Computed values

With r2SCAN+rVV10, we obtain for Ni<sub>4</sub>CuSn<sub>2</sub>Sb in I4/mmm, no. 139 an E<sub>form</sub> of 0.27 eV/atom.
With DFT (r2SCAN), we obtain for HfTiGe in P4/nmm, no. 129 (+3% (110) biaxial strain) a calculated band gap of 0.00 eV.
With SCAN+rVV10, we obtain for Y<sub>2</sub>O in P-3m1, no. 164 a calculated band gap of 0.00 eV.
With PBEsol+DMFT, we obtain for CoNiCu3 in Imm2 (at 5 GPa) a largest paramagnetic-state d-shell local moment at long times of 1.097 μB, a highest instantaneous on-site magnetic moment of the d electrons of 1.627 μB and an effective mass enhancement of 2.828.
Calculations on Nb10Pb7 in P-31m (-2.4% biaxial strain in the (0001) plane, other dimensions held) with hybrid DFT (HSE06) yield a density of states N(E) averaged over approximately E<sub>F</sub> ± 0.4 eV of 0.473 states/eV per atom, an elastic strain energy of 24.65 meV atom⁻¹ and an average in-plane stress (tensile positive) of -8.458 GPa.
Calculations on SiGe<sub>8</sub>C in R3m, no. 160 with MACE-MPA-0 (machine-learned potential) yield an average volume per atom of 20.8 A^3/atom.
Calculations on chalcopyrite-type zinc tin antimonide ((110) biaxial strain, ε<sub>∥</sub> = -3%, ε<sub>⊥</sub> = 0) with DFT (r2SCAN) yield an elastic strain energy of 22.13 meV atom⁻¹ and an average in-plane stress (tensile positive) of -4.000 GPa.
With hybrid DFT (HSE06), we obtain for Hg<sub>7</sub>O<sub>3</sub>Cl<sub>2</sub> in Pbcm, no. 57 ((001) biaxial strain, ε<sub>∥</sub> = +2%, ε<sub>⊥</sub> = 0) a calculated band gap of 1.88 eV.
With hybrid DFT (HSE06), we obtain for Ti5CuAl4 in P4/mmm (remark: doubtful: it includes the strain energy of another functional's geometry) an E<sub>form</sub> of -0.36 eV/atom.
Calculations on Cs2LiSbCl6 in Fm-3m with DFT (LDA) yield a calculated direct band gap of 3.225 eV.
With DFT (r2SCAN), we obtain for Ti5Ge2Si3 in P2/m (at 3 GPa) a cell length a of 6.711 angstrom, a lattice parameter b of 2.762 angstrom, a lattice parameter c of 8.115 angstrom, a ρ of 5.345 g/cc, an average nearest-neighbor distance ⟨d<sub>NN</sub>⟩ of 2.692 angstrom and a minimum first-shell distance around Ge of 2.716 angstrom.
Calculations on ZrFeSi in P4/nmm, no. 129 (lattice fixed to that of LuFeSi) with WC yield a density of states N(E) averaged over approximately E<sub>F</sub> ± 0.2 eV of 0.434 states/eV per atom.
With r2SCAN+D3(BJ), we obtain for C<sub>7</sub>H<sub>5</sub>Br<sub>2</sub>NO<sub>2</sub> in P-1, no. 2 (+1% uniaxial strain parallel to [010]) an average volume per atom of 12.1 A^3/atom. Experimentally, unstrained C7H5Br2NO2 (P-1) has a volume of 12.35 Å³/atom (293 K, diffraction).
Calculations on LiEuBi in P63/mmc (on the lattice of LiBaBi) with hybrid DFT (HSE06) yield a largest on-site spin moment of 6.744 μB.
Calculations on LaRu<sub>2</sub>AsP in I4mm, no. 107 with PET-OMat-S (machine-learned potential) yield a frequency of the lowest Γ-point optical mode (negative values denote imaginary frequencies) of 82.90 cm⁻¹.
Calculations on MgHg<sub>2</sub>Be<sub>2</sub>S<sub>5</sub> in I-4m2, no. 119 with PET-OMat-S (machine-learned potential) (remark: without LO-TO splitting) yield a top zone-centre optical mode of 541 cm⁻¹.